Calculated properties

- NbMo2 (space group I4/mmm), (001) surface, 14.3 Å film: DFT-PBEsol specific surface energy 3.97 J/m²
- monoclinic BiSrO₂Cl (space group #11), (0 1 0) surface plane, 8.4 Å thin film: DFT-HSE06 calculated band gap Eg 4.41 eV [experimental value: bulk BiSrO2Cl (Cmcm): band gap = 3.5 eV (powder)]
- rhombohedral NiBa₃O₄ (space group #167): DFT-HSE06 calculated widest gap in the density of states around EF 3.528 eV, calculated energy separation between the highest filled and lowest empty states 3.528 eV, largest single-site spin moment (m_max) 1.516 μB
- tetragonal Ni₂CoV₃ (space group #123): r2SCAN+rVV10 electronic density of states near the Fermi level (within about 0.2 eV) 0.870 states/eV per atom
- monoclinic ReMo₂S₅Te (space group #8): HSE06+D3(BJ) electronic density of states near the Fermi level (within about 0.2 eV) 0.260 states/eV per atom
- Ba4Al4P4ON (space group Cmmm): SevenNet-0 (machine-learned potential) ΔEf -0.98 eV per atom
- tetragonal InRuSc (space group #107), (1 1 0) surface plane, 4.7 Å thin film: r2SCAN+D3(BJ) specific surface energy 1.73 J/m²
- hexagonal Sn₃Pd₂ (space group #194), (0001) surface plane, 19.5 Å thin film: DFT-r2SCAN average nearest-neighbor distance 2.721 Å, distance between the top and bottom atomic planes of the slab 17.62 Å, shortest interatomic distance 2.661 Å
- Ca3RhCu (space group Pmmn), (001) surface, 12.9 Å film: PET-OMat-S (machine-learned potential) specific surface energy 0.52 J/m²
- orthorhombic WTaN₂ (space group #36), Bi_Ta center, 1 in every 8 substituted: optB86b-vdW electronic density of states near the Fermi level (within about 0.4 eV) 0.366 states/eV per atom
- tetragonal Pd₂PtMg (space group #123), Au_Pd center, 1 in every 16 substituted: DFT-HSE06 ΔE_sub 0.09 eV
- rhombohedral manganese hexafluorotitanate (space group #148), V_F[0] center, 32-atom supercell, referenced to the pure elements: GAM (remark: doubtful: it includes the strain energy of another functional's geometry) formation enthalpy 4.89 eV